First-principles data

According to HSE06 hybrid DFT, PtSnSe (space group Pca2₁) has a calculated band gap Eg of 0.64 eV.
In experiments on CsPb2Br5 (I4/mcm), the optical gap is 3.54 eV (tetragonal layered, powder, solid-state electronic absorption). At the HSE06+D3 level, tetragonal CsPb₂Br₅ shows a calculated band gap Eg of 3.85 eV.
According to HSE06 hybrid DFT, KAcSiSe₄ (space group P2₁) has a calculated band gap Eg of 3.08 eV.
At the HSE06 hybrid DFT level, K₂TiOS₂ (space group C2/c) shows a calculated band gap Eg of 2.52 eV.
According to HSE06 hybrid DFT, Rb₂PbF₆ (space group P31c) has a calculated band gap Eg of 5.63 eV.
Measurements on AlPO4 (phase not stated) find an optical gap of 8.1 eV. According to HSE06 hybrid DFT, AlPO₄ (space group C222₁) has a calculated band gap Eg of 7.59 eV.
At the r2SCAN+rVV10 level, Ba₃Pb₂Br₁₀ (space group Pnma) shows a calculated band gap Eg of 3.99 eV.
At the HSE06+D3 level, ScAlSe₃ (space group Ama2) shows a calculated band gap Eg of 2.32 eV.
According to HSE06 hybrid DFT, CsAgMoO4 (space group I-4) has a calculated band gap Eg of 4.03 eV.
According to r2SCAN meta-GGA, CsZn₂InTe₄ (space group Ama2) has a calculated band gap Eg of 1.64 eV.
According to an optimally tuned hybrid with spin-orbit coupling, Nb₂O₃BrCl₃ (space group Pna2₁) has a calculated band gap Eg of 4.64 eV.
According to r2SCAN+rVV10, Zn3AlSbTe3 (space group R3m) has a calculated band gap Eg of 1.54 eV.
According to DD-r2SCANH with spin-orbit coupling, HfSnO₄ (space group Cmmm) has a calculated band gap Eg of 5.26 eV.
According to DFT (PBE), LiMg₂Ga (space group Fm3̄m) has a calculated band gap Eg of 0.00 eV.
At the HSE06 hybrid DFT level, RbNa₂Ag₃Sb₂ (space group R3̄m) shows a calculated band gap Eg of 0.98 eV.
According to DD-r2SCANH with spin-orbit coupling, Tl₂Ba₃I₈ (space group P1) has a calculated band gap Eg of 4.26 eV.
At the r2SCAN meta-GGA level, NaPaO3 (space group Pnma) shows a calculated band gap Eg of 3.49 eV.
According to r2SCAN meta-GGA, ZnBN (space group P3̄m1) has a calculated band gap Eg of 0.00 eV.
At the HSE06 hybrid DFT level, RbGeBrCl₂ (space group Pna2₁) shows a calculated band gap Eg of 3.83 eV.
In the lab, LiZnN (F-43m) shows a band gap of 1.98 eV (photoacoustic spectroscopy). At the HSE06 hybrid DFT level, LiZnN (space group F-43m) shows a calculated band gap Eg of 1.90 eV.
According to HSE06 hybrid DFT, LiCH₃S (space group P2₁/m) has a calculated band gap Eg of 3.63 eV.
Measurements on Sr2ZnTeO6 (C2/m) find a band gap of 4.14 eV (powder, 298 K, diffuse reflectance). According to HSE06 hybrid DFT, Sr2ZnTeO6 (space group C2/m) has a calculated band gap Eg of 3.46 eV.
At the r2SCAN+rVV10 level, RbNaAs₂ (space group C222₁) shows a calculated band gap Eg of 0.51 eV.
According to r2SCAN meta-GGA, YAgS2 (space group Fd-3m) has a calculated band gap Eg of 2.16 eV.
According to r2SCAN+rVV10, CuVMoO₆ (space group Cm) has a calculated band gap Eg of 0.45 eV.
Experiment gives AgI (P63mc) a band gap of 2.8 eV. According to HSE06 hybrid DFT, AgI (space group Cmcm) has a calculated band gap Eg of 2.05 eV.
At the HSE06 hybrid DFT level, Rb2NaBiF6 (space group Fm-3m) shows a calculated band gap Eg of 6.41 eV.
According to DFT (PBE), YBeSi (space group P63/mmc) has a calculated band gap Eg of 0.00 eV.
At the HSE06 hybrid DFT level, Cs₄NaBiSe (space group R3m) shows a calculated band gap Eg of 0.17 eV.
At the HSE06 hybrid DFT level, γ-NH₄Br (space group P4/nmm) shows a calculated band gap Eg of 5.57 eV.
According to r2SCAN meta-GGA, LiBaTeF (space group P4/nmm) has a calculated band gap Eg of 3.08 eV.
At the HSE06 hybrid DFT level, SrSiO3 (space group Pm-3m) shows a calculated band gap Eg of 4.85 eV.